Simulation summary

Compound	Symmetry	Case	Theory	Remark	Result	experiment
tetragonal Sr2LaNi	P4mm	-	PET-OMat-S (machine-learned potential)	-	G_Hill 9.45 GPa; aggregate Young's modulus Y (VRH) 25.09 GPa; C11 59.01 GPa; C12 8.14 GPa; C13 11.73 GPa; C33 39.91 GPa	-
stannite-type CZTS	-	uniaxially strained by +1.5% along [100]	r2SCANh	-	V/N 20 A^3/atom	unstrained Cu2ZnSnS4 (I-4): volume = 20.02 Å³/atom (293 K, diffraction)
monoclinic InAl2NAs2	Cm	-	DFT-r2SCAN	-	E_f -0.5 eV atom⁻¹	-
MgGdPtGe2	I-4m2	-	DFT-r2SCAN	without LO-TO splitting	top zone-centre optical mode 313 cm-1	-
LaAgO3	Ama2	on the lattice of LaCuO3	DFT-HSE06	-	average distance from each atom to its closest neighbor 2.026 angstrom; average distance from the Ag site to its 4 nearest neighbors 1.945 angstrom	-
NaAg3ZrTe4	P-43m	-	DFT-HSE06	-	C44 5.80 GPa; Poisson's ratio (Hill) 0.368; polycrystalline longitudinal sound velocity 2.635 km s⁻¹; transverse sound velocity v_t of the polycrystalline aggregate 1.203 km s⁻¹; θ_D from the mean sound velocity 125.6 K	-
orthorhombic Y2CuAg	Amm2	-	SOGGA	-	V/N 22 A^3/atom	-
trigonal CrNbWN3	P3m1	-	PET-OMat-S (machine-learned potential)	not the ground state	frequency of the lowest Γ-point optical mode (negative values denote imaginary frequencies) 32.58 cm-1	-
trigonal AgAlSe2 (silver aluminum selenide)	P3m1	uniaxially strained by +1% along [1-100]	DFT-r2SCAN	-	frequency of the lowest Γ-point optical mode (negative values denote imaginary frequencies) 39.95 cm-1	-
tetragonal ordered CdS0.25Se0.5Te0.25	P4mm	-	DFT-HSE06	-	computed E_g 0.0 eV	-
orthorhombic NbRuIrCo	Pmmm	+1.6% biaxial strain parallel to (001), zero out-of-plane strain	r2SCAN+rVV10	-	DOS within ~0.2 eV of E_F 0.790 states/eV per atom; Fermi velocity averaged over the Fermi surface 4.181 10⁵ m/s; E_strained − E_unstrained 14.21 meV/atom; avg. in-plane stress (+ = tension) 9.980 GPa	-
Ba2GaBiO6	Fm-3m	-	PBEsol+D3(BJ)	doubtful: it includes the strain energy of another functional's geometry	E_f -2.1 eV atom⁻¹	-